{"compound": "WMoGe4", "space_group": "Cmmm", "system": "(010) surface, 4.1 Å film", "method": "HSE06", "calculated energy gap [eV]": 0.00}
{"compound": "cubic MgRuIrGe", "space_group": "F-43m, #216", "system": "(110)-oriented surface, t_film = 4.3 Å", "method": "PBEsol+DMFT", "calculated energy gap [eV]": 0.00}
{"compound": "CuAu-ordered copper indium diselenide", "method": "B3LYP", "calculated energy gap [eV]": 1.03, "expt.": "CuInSe2 (phase not stated): band gap 1.04 eV (direct, p-type)"}
{"compound": "TiRhSi", "system": "(100) thin film, t ≈ 12 Å, outermost Ti atoms replaced with Hf", "method": "HSE06", "calculated energy gap [eV]": 0.00}
{"compound": "trigonal Mg2CdHgTe4", "space_group": "P3m1, #156", "system": "(11-20)-oriented surface, t_film = 4.6 Å", "method": "HSE06", "calculated energy gap [eV]": 3.00}
{"compound": "trigonal Li2IrI6", "space_group": "P-31m, #162", "method": "HSE06+D3(BJ)", "remark": "doubtful: a missing or small moment may come from starting with too little spin, or none", "calculated energy gap [eV]": 0.00}
{"compound": "tetragonal Pd5Zn4Al", "space_group": "P4/mmm, #123", "system": "(110)-oriented surface, t_film = 6.6 Å", "method": "HSE06", "calculated energy gap [eV]": 0.00}
{"compound": "hexagonal Y3AuAl3Si2", "space_group": "P-62m, #189", "method": "r²SCAN", "calculated energy gap [eV]": 0.00}
{"compound": "tetragonal Ge4Si", "space_group": "I41/amd, #141", "system": "(001)-oriented surface, slab thickness 14.0 Å, H-passivated", "method": "HSE06", "calculated energy gap [eV]": 1.49, "expt.": "bulk Ge0.8Si0.2 (diamond, random alloy, Fd-3m): band gap 0.85 eV (300 K)"}
{"compound": "trigonal Ga3As2Sb", "space_group": "P31m, #157", "system": "(10-10)-oriented surface, t_film = 12.3 Å", "method": "HISS", "calculated energy gap [eV]": 1.66}
{"compound": "trigonal PtNiAgAl3", "space_group": "P3m1, #156", "system": "(11-20)-oriented surface, t_film = 5.8 Å", "method": "EV93", "calculated energy gap [eV]": 0.00}
{"compound": "tetragonal Rb2CuAuCl2Br4", "space_group": "I4/mmm, #139", "method": "r²SCAN", "calculated energy gap [eV]": 0.45}
{"compound": "cubic Ti4Mn4Co4SnGe3", "space_group": "P-43m, #215", "method": "r2SCAN+rVV10", "calculated energy gap [eV]": 0.30}
{"compound": "tetragonal Mg2NF", "space_group": "I41/amd, #141", "system": "(001)-oriented surface, t_film = 10.0 Å", "method": "MS-B86bl", "calculated energy gap [eV]": 2.11}
{"compound": "tetragonal TiCu8", "space_group": "I4/mmm, #139", "method": "HSE06", "calculated energy gap [eV]": 0.00}
{"compound": "Al4Se3S2", "space_group": "C2/m", "method": "HSE06", "calculated energy gap [eV]": 0.00}